CrZrTe4 (P2/m)
functional: r2SCAN+rVV10
exfoliation energy excluding the vdW contribution: 5.3 meV/Å²

Zn8Ge8BiSb15 (C2)
functional: HSEsol
volume: 27.9 A^3/atom

TiCo2Al5 (I4/mmm), (1 1 6) slab
functional: r²SCAN
E_surf: 1.91 J m-2

Cu2ZnSiSeS3 (P1)
functional: r2SCAN+rVV10
D_calc: 4.45 g/cm³
E_compound − E_competing phases: 4 meV per atom
cohesive energy (E_coh): 3.95 eV atom⁻¹

CrSbF10 (P21/c)
functional: r2SCAN+U
bulk modulus K: 9 GPa

ScRh2F9 (P321)
functional: r²SCAN
volume: 12.5 A^3/atom

NaBa4Sb3O12 (Im-3m)
functional: r²SCAN
volume: 14.3 A^3/atom
measured: volume = 14.18 Å³/atom (298 K, diffraction)

InAsTe3 (Cmc21)
functional: HSE06
calculated bandgap energy: 0.74 eV

InAl3P4 (P-43m), Sn_P
functional: r2SCAN, against HSE06's band edges
donor ionization energy ΔED from the conduction band edge: 1.84 eV
acceptor level above the VBM: 1.16 eV
ionization energy of the deepest defect level, measured from the nearer band edge: 1.16 eV
peak emission energy Eem of the defect: 0.96 eV
classical capture barrier: 0.82 eV

La4Zn2N (Fd-3m)
functional: r²SCAN
D_calc: 6.55 g/cm³
E_compound − E_competing phases: 62 meV per atom
cohesive energy (E_coh): 3.95 eV atom⁻¹
density of states at the Fermi energy: 0.66 per eV per atom

CaPtBi2 (P4/nmm)
functional: r2SCAN+rVV10
D_calc: 10.53 g/cm³
E_compound − E_competing phases: 63 meV per atom
cohesive energy (E_coh): 3.93 eV atom⁻¹
density of states at the Fermi energy: 0.40 per eV per atom

Y12Ni6In (Im-3)
functional: r2SCAN+rVV10
bulk modulus K: 62 GPa